Simulation summary

We ran r²SCAN+U on NiAlCrO4 (P4122) (evaluated at temperature T = 300 K) and found that its phonon thermal conductivity along the a axis is 44 W m⁻¹ K⁻¹, its κ_lat (b axis) is 44 W m⁻¹ K⁻¹ and its κL along c is 44 W m⁻¹ K⁻¹. We ran r²SCAN+U on SrWF5 (C2/c) and found that its maximum phonon wavenumber is 588 cm-1, its frequency of the highest longitudinal optical (LO) mode at the Γ point is 587 cm-1, its ⟨ωph⟩ is 233 cm-1, its Debye temperature from the mean lattice vibrational frequency is 448 K, its largest gap in the phonon spectrum is 65 cm-1 and its vibrational energy at 0 K is 43.4 meV/atom. We ran r²SCAN on Cd3ZnS4 (P-43m) and found that its powder SHG coefficient is 12.2 pm/V, its largest second-harmonic generation d coefficient for all-parallel polarisations is 16.6 pm/V, its refr. index is 2.347 and its Miller's rule coefficient Δ is 0.133 pm/V. When ordered ZnSiAs1.5P0.5 (C2) is calculated with r²SCAN (remark: signs depend on the cell's orientation), the piezoelectric coefficient d34 is 0.9 pC/N and the piezoelectric coefficient d36 is 0.3 pC/N. We ran r²SCAN on SrCu2GeS4 (P3221) and found that its Sr RMS displacement per axis at 0 K is 0.046 Å, its Cu RMS displacement per axis at 0 K is 0.053 Å, its Ge RMS displacement per axis at 0 K is 0.040 Å and its S RMS displacement per axis at 0 K is 0.052 Å. When Mg4ZrN4 (P-1) (evaluated at temperature T = 600 K) is calculated with r²SCAN, the κL along a in a single 100 nm grain is 2.8 W m⁻¹ K⁻¹, the lattice contribution to the thermal conductivity along b within one grain of size 100 nm is 2.9 W m⁻¹ K⁻¹ and the κL along c in a single 100 nm grain is 2.6 W m⁻¹ K⁻¹. We ran r²SCAN on AlVO4 (Cmcm) (at 300 K) and found that its phonon thermal conductivity along the a axis is 25 W m⁻¹ K⁻¹, its κ_lat (b axis) is 22 W m⁻¹ K⁻¹ and its κL along c is 20 W m⁻¹ K⁻¹. We ran r²SCAN on Na2WO4 (Fd-3m) and found that its electronic dielectric constant is 2.73, its ionic part of the relative permittivity is 2.91, its refr. index is 1.65, its birefringence is 0.000, its normal-incidence reflectivity from ε∞ is 0.061 and its electronic contribution to the polarizability is 8.20 Å³ per formula unit. In experiments on it, the refractive index is 1.679 (powder, at 589 nm, grain immersion). We ran r²SCAN on Cu 2p in LaPd4CuIn2 (R-3m) (reference: copper, in space group 225) and found that its Fermi-level-referenced binding energy (BE) is 932.31 eV, its XPS chemical shift is -0.39 eV, its initial-state core-level shift is -0.66 eV and its screening contribution to ΔEB is 0.26 eV. We ran r²SCAN on Ti2GeN (P63/mmc) and found that its Drude plasma frequency in the a direction is 5.9 eV and its Drude plasma energy ħω_p in the c direction is 3.5 eV. We ran r²SCAN+rVV10 on NaSn2Cl5 (Pnnm) and found that its rms vibrational amplitude of Cl in the a direction at 298 K is 0.166 Å, its √⟨u_b²⟩ of Cl at 298 K is 0.164 Å and its u_rms,∥c(Cl, 298 K) is 0.152 Å. We ran r²SCAN on MnPt (P4/mmm) and found that its vibrational free energy at 50 K is 29 meV/atom, its vibrational free energy at 100 K is 25 meV/atom, its vibrational free energy at 200 K is 6 meV/atom, its vibrational free energy at 298 K is -25 meV/atom, its vibrational free energy at 600 K is -162 meV/atom and its vibrational free energy at 1000 K is -403 meV/atom. When Rb2NaMnO4 (P21/m) is calculated with HSE06, the electronic dielectric constant is 2.77, the refr. index is 1.67, the birefringence is 0.028, the normal-incidence reflectivity from ε∞ is 0.062 and the electronic contribution to the polarizability is 12.3 Å³ per formula unit. We ran r²SCAN on ScRu3C (Pm-3m) and found that its average self-force constant of Sc is 121 N/m, its average self-force constant of Ru is 213 N/m and its average self-force constant of C is 271 N/m. We ran HSE06 with spin–orbit coupling on p-type carriers in TeSO4 (Ima2) and found that its Seebeck coefficient at 600 K and a carrier concentration of 1e+18 cm⁻³ is 781 uV/K, its Seebeck coefficient at 600 K and a carrier concentration of 1e+19 cm⁻³ is 582 uV/K, its Seebeck coefficient at 600 K and a carrier concentration of 1e+20 cm⁻³ is 384 uV/K and its Seebeck coefficient at 600 K and a carrier concentration of 1e+21 cm⁻³ is 185 uV/K. When CaTa2N4 (Cmcm) is calculated with r²SCAN, the ΔEf is -1.39 eV/atom.